Calculations on ordered Ge0.1Si0.9 (space group Cm, #8) with r²SCAN yield a lattice parameter a of 12.81 angstrom, a lattice constant b of 3.865 angstrom and a c-axis lattice parameter of 9.462 angstrom.

Calculations on the (11-20) facet of TiVCN (space group R3m, #160) (7.4 Å thick film) with MACE-MPA-0 (machine-learned potential) yield a surface energy σ of 2.4 J/m².

Calculations on the (11-20) facet of Si3CGe2 (space group P3m1, #156) (3.6 Å thick film) with PBEsol yield a calculated energy gap of 0.5 eV.

With vdW-DF, we obtain for a 2D sheet of H2FeO2 (space group P-3m1, #164) (3L) an ionisation energy of 1.8 eV.

With HSE06@PBE, we obtain for the (111) facet of cubic cadmium(II) fluoride (12.7 Å thick film) an EA of 4.9 eV. As measured, CdF2 (fluorite, Fm-3m) has an electron affinity of 4 eV (single crystal, photoemission yield).

With r²SCAN, we obtain for a neutral nickel-on-silicon antisite defect in fluorite-type nickel disilicide (periodic cell with 24 atoms) a N(E) within ~0.4 eV of E_F of 0.295 states/eV per atom.

With PET-OMat-S+D3(BJ) (machine-learned potential), we obtain for a 2D sheet of Sn2ZrS6 (space group C2/m, #12) (2L) a cleaving energy of 0.3 J/m².

Calculations on a (100)-oriented slab of CoLaSi (roughly 8 angstroms thick, using the ordered phase's crystallographic axes, outermost silicon atoms replaced by lead) with PBE yield a work function φ of 3.1 eV.

With RPBE, we obtain for the (100) facet of epsilon-SnAg3 (9.8 Å thick film) a N(E) within ~0.2 eV of E_F of 0.275 states/eV per atom.

Calculations on a neutral selenium vacancy defect (4-fold site) in Fe2BaSe3 (space group Cmcm, #63) (periodic cell with 24 atoms) with LDA (remark: doubtful) yield a mean radial displacement of the defect's first coordination shell (positive outward) of -0.158 angstrom and a largest displacement of a host atom of 0.165 angstrom.

Calculations on the (110) facet of chalcopyrite AGS (4.0 Å thick film) with AM05 (remark: doubtful: it includes the strain energy of another functional's geometry) yield a surface energy σ of 0.3 J/m².

With GFN1-xTB (tight binding), we obtain for ordered Sn0.5Ge0.5 (space group P63mc, #186) a volume of 28 Å³/atom.

Calculations on WTi3C4 (space group R-3m) with PBEsol (remark: doubtful: it includes the strain energy of another functional's geometry) yield a formation energy of -0.8 eV per atom.

With LDA, we obtain for a 2D sheet of ordered PbSe0.25S0.75 (remark: doubtful) an EA of 4.5 eV.

Calculations on the (110) surface of Si2N2O (space group Cmc21) (9.4 Å film) with PBE+D4 yield an EA of 3.0 eV.

Calculations on rhombohedral tricalcium silicate (space group R3m, #160) with PBEsol yield a formation energy of -3.1 eV per atom. Measurements on it find a formation enthalpy of -700.6 kcal/mol (hatrurite).

With r²SCAN, we obtain for the (001) facet of calcium iodide (space group Pnnm, #58) (11.4 Å thick film) an average nearest-neighbour interatomic distance of 3.067 angstrom, a distance between the top and bottom atomic planes of the slab of 9.507 angstrom and a shortest nearest-neighbor distance of 3.013 angstrom.

With LDA, we obtain for a sheet of HfSnS4 (space group C2/m) (3 layers) an ionisation energy of 6.7 eV.

Calculations on the (11-20) facet of wurtzite aluminum nitride (space group P63mc, #186) (7.8 Å thick film) with PBEsol yield a calculated energy gap of 2.7 eV. Experimentally, bulk AlN (hexagonal, P63mc) has a band gap of 6.0 eV.

With HSE06@PBE, we obtain for a 2D sheet of MoSSe (space group P-3m1, #164) (3L) a calculated energy gap of 1.2 eV. Measurements on MoSSe (P3m1) find a band gap of 1.96 eV (film, 1 layer, 13 K, scanning tunnelling spectroscopy).

Calculations on the (100) facet of NbTaN (space group P4/nmm, #129) (6.2 Å thick film) with PBEsol yield an average nearest-neighbour interatomic distance of 2.097 angstrom, a distance between the top and bottom atomic planes of the slab of 4.849 angstrom and a shortest nearest-neighbor distance of 2.016 angstrom.

With revTPSS, we obtain for Ge substituting for P in Ca3PCl3 (space group Pm-3m) (1 in 4) (remark: doubtful: it includes the strain energy of another functional's geometry) a substitution energy of 2.9 eV.

With PBE, we obtain for the (10-10) facet of ordered Sc0.5Ga0.5N (space group R-3m, #166) (5.4 Å thick film) an average nearest-neighbour interatomic distance of 1.942 angstrom and a shortest nearest-neighbor distance of 1.853 angstrom.

With revTPSS, we obtain for the (11-20) facet of GaScMgO4 (space group R3m, #160) (6.6 Å thick film) an EA of 2.4 eV.